Formula; Space group; Case; Theory; Remark; Result; lab value
cobalt disilicide; Fm-3m, no. 225; fluorite-type structure, under a constant hydrostatic pressure of 4 GPa; r2SCAN; -; lattice constant a 5.279 Å; CoSi2 (CaF2 type (C1), Fm-3m) at ambient pressure: a = 5.367 Å (X-ray diffraction)
polar orthorhombic (Pca21) ZrO2 with Gd on 3.12% of the cation sites and Ta on 3.12% of the cation sites; -; stress-free, one quasi-random Zr30GdTaO64 cell; LDA; not checked against measurements; "lattice constant a 5.218 Å; lattice constant b 5.023 Å; lattice constant c 5.037 Å"; -
Cr3Si-type Mo3Sn; -; -; r2SCAN; -; lattice constant a 5.093 Å; a = 5.094 Å
wurtzite Al0.75Sc0.25N with Gd on 2.08% of the cation sites; -; stress-free, one quasi-random Al35Sc12GdN48 cell; r2SCAN+rVV10; not checked against measurements; "lattice constant a 3.233 Å; lattice constant c 5.021 Å"; -
wurtzite ZnO with Mg on 16.7% of the cation sites; -; stress-free, one quasi-random Zn40Mg8O48 cell; PBEsol; not checked against measurements; "lattice constant a 3.236 Å; lattice constant c 5.198 Å"; -
Al-doped polar orthorhombic ZrO2 (Pca2₁) with Al on 6.25% of cation sites and charge-compensating vacancies on 1.56% of O sites; -; (111) film, biaxial strain ε = -1%, one quasi-random cation arrangement in a Zr30Al2O63 cell; LDA; "not checked against measurements; the polar phase is strongly distorted"; "lattice constant a 5.174 Å; lattice constant b 4.993 Å; lattice constant c 4.997 Å"; -
polar orthorhombic (Pca21) HfO2 with Sr on 6.25% of the cation sites and compensating vacancies on 3.12% of the O sites; -; (111) film at +2% biaxial strain, one quasi-random Hf30Sr2O62 cell; r2SCAN+rVV10; "not checked against measurements; the polar phase is strongly distorted"; "lattice constant a 5.255 Å; lattice constant b 5.067 Å; lattice constant c 5.135 Å"; -
polar orthorhombic (Pca21) Hf0.5Zr0.5O2 with La on 6.25% of the cation sites, Si on 3.12% of the cation sites and compensating vacancies on 1.56% of the O sites; -; stress-free, one quasi-random Zr15Hf14La2SiO63 cell; r2SCAN+rVV10; not checked against measurements; "lattice constant a 5.273 Å; lattice constant b 5.074 Å; lattice constant c 5.131 Å"; -
wurtzite Zn0.67Mg0.33O with uncompensated vacancies on 4.17% of the O sites; -; stress-free, one quasi-random Zn32Mg16O46 cell; r2SCAN; not checked against measurements; "lattice constant a 3.229 Å; lattice constant c 5.127 Å"; -
Al- and Ta-codoped o-HfO2 (Pca2₁), Al at 6.25% and Ta at 6.25% of the cation sublattice; -; (001) film, biaxial strain ε = 0%, one quasi-random cation arrangement in a Hf28Al2Ta2O64 cell; r2SCAN+rVV10; not checked against measurements; "lattice constant a 5.233 Å; lattice constant b 4.979 Å; lattice constant c 5.022 Å"; -
layered hexagonal phase of AlN containing magnesium at 16.7% and tantalum at 8.33% of the cation sites, constrained to stay flat; -; in-plane cell vectors of the wurtzite phase's (0001) plane scaled by -1% biaxial strain, one special quasi-random Al36Mg8Ta4N48 cell; r2SCAN; not checked against measurements; "lattice constant a 3.152 Å; lattice constant c 4.503 Å"; -
wurtzite-type GaN with gadolinium substituted on 25% of the cation sites; -; stress-free, Ga36Gd12N48 SQS supercell, one configuration; r2SCAN+rVV10; not checked against measurements; "lattice constant a 3.347 Å; lattice constant c 5.305 Å"; -
tetragonal pentamolybdenum trisilicide; -; -; RPBE; -; "lattice constant a 9.7244 Å; lattice constant c 4.9428 Å"; a = 9.643, c = 4.91 Å (D8m)
Sb-doped polar orthorhombic ZrO2 (Pca2₁) with Sb on 12.5% of cation sites and charge-compensating vacancies on 3.12% of O sites; -; stress-free, Zr28Sb4O62 SQS supercell, one configuration; HSE06; not checked against measurements; "lattice constant a 5.350 Å; lattice constant b 5.092 Å; lattice constant c 5.122 Å"; -
wurtzite-type GaN with zinc substituted on 4.17% and tantalum on 2.08% of the cation sites; -; stress-free, Ga45Zn2TaN48 SQS supercell, one configuration; PBEsol; not checked against measurements; "lattice constant a 3.192 Å; lattice constant c 5.194 Å"; -
RP Sr2HfO4; -; P42/ncm film, (001) orientation, biaxial strain of +2%, a ≤ b along the ideal Ruddlesden-Popper axes; LDA; not checked against measurements; "lattice constant a 4.159 Å; lattice constant b 4.159 Å; lattice constant c 12.121 Å; volume per formula unit 104.82 Å³; mean bond angle at the anions that join octahedra 170.0 degrees"; -
Ba-doped SrTiO3 perovskite (1 Ba replacing Sr per 4 f.u.); -; (001) film clamped to the lattice of SrMoO3, space group Pmm2, pseudocubic axes a ≤ b; PBEsol; "not checked against measurements; for one orientation of the dopants; its symmetry isn't settled"; "lattice constant a 3.951 Å; lattice constant b 3.951 Å; lattice constant c 3.887 Å; volume per formula unit 60.69 Å³; mean bond angle at the anions that join octahedra 173.6 degrees"; -
CaZrO3 with the perovskite structure; -; pseudomorphic (001) layer, equibiaxial strain +2%, crystal symmetry P21/m, pseudocubic axis convention a ≤ b; r2SCAN+rVV10; not checked against measurements; "lattice constant a 4.079 Å; lattice constant b 4.079 Å; lattice constant c 3.954 Å; volume per formula unit 65.76 Å³; mean bond angle at the anions that join octahedra 145.7 degrees; largest deviation of a cell angle from 90° 2.0 degrees"; -
Nb4V2Si5; Ibam, no. 72; lattice parameters ordered b > a > c; r2SCAN; -; "lattice constant a 7.861 Å; lattice constant b 16.396 Å; lattice constant c 4.984 Å"; -
a (110) superlattice of perovskite SrTiO3 and BaZrO3; -; 1 and 1 cation planes in turn, stress-free, space group Fmm2, pseudocubic axes a ≤ b; r2SCAN+rVV10; not checked against measurements; "lattice constant a 4.033 Å; lattice constant b 4.033 Å; lattice constant c 4.132 Å; volume per formula unit 67.21 Å³; mean bond angle at the anions that join octahedra 170.0 degrees; largest deviation of a cell angle from 90° 0.1 degrees"; -
wurtzite-type AlN with calcium substituted on 8.33% and tantalum on 4.17% of the cation sites; -; stress-free, Al42Ca4Ta2N48 SQS supercell, one configuration; LDA; not checked against measurements; "lattice constant a 3.160 Å; lattice constant c 4.994 Å"; -
Gd-doped polar orthorhombic Hf0.5Zr0.5O2 (Pca2₁) with Gd on 6.25% of cation sites and charge-compensating vacancies on 1.56% of O sites; -; (111) film, biaxial strain ε = +2%, one quasi-random cation arrangement in a Hf15Zr15Gd2O63 cell; r2SCAN; not checked against measurements; "lattice constant a 5.326 Å; lattice constant b 5.116 Å; lattice constant c 5.141 Å"; -
layered hexagonal (held flat) ZnO with Mg on 50% of the cation sites; -; clamped to the wurtzite phase's (0001) plane at -3% biaxial strain, one quasi-random Zn24Mg24O48 cell; LDA; not checked against measurements; "lattice constant a 3.119 Å; lattice constant c 5.239 Å"; -
Hf0.5Zr0.5O2 in the polar orthorhombic Pca2_1 structure with Al replacing 6.25% and Sc replacing 6.25% of the cations, charge-balanced by vacancies on 3.12% of the O sites; -; stress-free, Hf14Zr14Al2Sc2O62 SQS supercell, one configuration; r2SCAN; "not checked against measurements; a more distorted form of the stress-free polar phase is lower"; "lattice constant a 5.231 Å; lattice constant b 5.044 Å; lattice constant c 5.056 Å"; -
rock salt GaN with Sc on 29.2% of the cation sites; -; stress-free, one quasi-random Ga34Sc14N48 cell; LDA; -; lattice constant a 4.265 Å; -
Sr-doped polar orthorhombic Hf0.5Zr0.5O2 (Pca2₁) with Sr on 9.38% of cation sites and charge-compensating vacancies on 4.69% of O sites; -; stress-free, Zr15Hf14Sr3O61 SQS supercell, one configuration; r2SCAN; not checked against measurements; "lattice constant a 5.287 Å; lattice constant b 5.105 Å; lattice constant c 5.161 Å"; -
cubic boron monoarsenide; -; -; r2SCAN; -; lattice constant a 4.787 Å; a = 4.772 Å (zincblende)
polar orthorhombic (Pca21) HfO2 with Be on 3.12% of the cation sites and compensating vacancies on 1.56% of the O sites; -; stress-free, one quasi-random Hf31BeO63 cell; PBEsol; not checked against measurements; "lattice constant a 5.229 Å; lattice constant b 5.033 Å; lattice constant c 5.032 Å"; -
CoSn-type NiIn; -; -; RPBE; -; "lattice constant a 5.3384 Å; lattice constant c 4.4319 Å"; a = 5.2, c = 4.34 Å (ε, B35, phase stable below 840 C)
Yb-doped polar orthorhombic HfO2 (Pca2₁) with Yb on 12.5% of cation sites and charge-compensating vacancies on 3.12% of O sites; -; stress-free, Hf28Yb4O62 SQS supercell, one configuration; HSE06; not checked against measurements; "lattice constant a 5.250 Å; lattice constant b 5.066 Å; lattice constant c 5.115 Å"; -
ZnO in the NaCl (B1) structure containing 8.33% cadmium on the metal sites; -; stress-free, Zn44Cd4O48 SQS supercell, one configuration; LDA; not checked against measurements; lattice constant a 4.253 Å; -
Y-doped polar orthorhombic Hf0.5Zr0.5O2 (Pca2₁) with Y on 6.25% of cation sites and charge-compensating vacancies on 1.56% of O sites; -; stress-free, Hf15Zr15Y2O63 SQS supercell, one configuration; r2SCAN; -; "lattice constant a 5.278 Å; lattice constant b 5.067 Å; lattice constant c 5.106 Å"; -